Calculated properties

Crystal; Symmetry; System; Method; Remark; Cell volume per atom [Å3/atom]; observed
Ni1 Pt1 Te10; C2/m; biaxially strained by -2% in the (001) plane; SevenNet-l3i5 (machine-learned potential); -; 29.1; -
Ag2 Cl6 Na1 Y1; R3; -; optB88-vdW; -; 25.1; -
Ca2 In1; P-62m; -; r²SCAN; -; 33.0; Ca2 In1 (Pnma): volume 32.53 Å³/atom (diffraction)
S1 Se2; P1; biaxially strained by -3.6% in the (001) plane; rev-vdW-DF2; -; 27.4; -
aluminium monoxide (AlO); Imm2; biaxially strained by -2% in the (010) plane; HSE06; -; 14.2; -
Se1 Si1 Y2; R-3m; -; MACE-MPA-0 (machine-learned potential); -; 24.9; -
CeRu2CP; Cmcm; +2.25% biaxial strain in the (001) plane; PET-OMat-S (machine-learned potential); -; 15.5; -
Cd3 Pb2 Sn1 Te6; P3m1; -; PET-OMAD-S (machine-learned potential); -; 29.6; -
C54 titanium digermanide; -; +3% uniaxial deformation along [100]; LDA; -; 15.6; unstrained TiGe2 (Fddd): volume 15.97 Å³/atom (diffraction)
Rb3CsAg2Bi2; Pm; -; optB88-vdW; -; 40.0; -
Ba3 O9 Pb1 Sn2; P-3m1; -; GGA-PBEsol; -; 14.6; -
Co2 In3 Zr3; P-62m; -; GGA-PBEsol; -; 18.3; -
CoPtNi2Si4; Pm; -1% uniaxial strain along [100]; r²SCAN; -; 12.6; -
Al1 Ga4 N1 P4; P1; -; PET-OMAD-S (machine-learned potential); -; 17.9; -
Mo1 O8 Tl2 W1; Immm; -; PET-OMat-S (machine-learned potential); -; 13.7; -
Ba1 Bi1 Cd1 Na1; F-43m; -; HSE06; doubtful: two programs disagree under PBEsol; 34.2; -
Au1 Sn1 Zn2; P4/mmm; -; PET-MAD-S 1.6 (machine-learned potential); -; 18.6; -
Al1 Br1 I2; P-1; pressure: 2 GPa; PET-OMat-S+D3(BJ) (machine-learned potential); -; 33.0; -
Au3 Bi1 In1 Ni1; P3m1; -; GGA-PBEsol; doubtful: it relaxed to a cell whose proportions differ from the given one's by over 8%; 19.3; -
Al2 Ni1 Ti1; P4/mmm; -; GGA-PBEsol; -; 13.7; -
F6 Rb1 Rh1 Sr1; F-43m; -; LDA; -; 13.4; -
La3ZnO; Pm-3m; -; MACE-MPA-0 (machine-learned potential); -; 25.0; -
N4 Ti4 V1; I4/m; -; r²SCAN; -; 10.2; -
In2 Sc1 Se4; R-3m; -; rev-vdW-DF2; -; 27.7; -
Fe3 Hf1 P2 Ti1; R3m; -; GGA-PBEsol; -; 12.4; -
F6 Li2 Te1; P-31m; ordered, space group P-31m, 33% unlike pairs; SevenNet-0 (machine-learned potential); doubtful: it relaxed to a cell whose proportions differ from the given one's by over 8%; 10.8; -
AgAu4SbSn2; Pmm2; -; GGA-PBEsol; -; 21.0; -
sulphur dioxide (SO2); Aea2; pressure: 1.5 GPa; LDA; -; 13.3; SO2 (Aea2) at ambient pressure: volume 18.45 Å³/atom (143 K, diffraction)
Ir1 Mn1 Zr1; Imma; biaxially strained by -0.75% in the (001) plane; MACE-MPA-0 (machine-learned potential); -; 15.9; -
Hf2RuPdP2; Fdd2; -; r²SCAN; -; 17.6; -
Cd5 O6 Zn1; P31m; -; SevenNet-l3i5 (machine-learned potential); -; 16.2; -
Ag2 S4 Sn1 Sr1; I222; -0.8% uniaxial deformation along [010]; BLYP; -; 27.6; -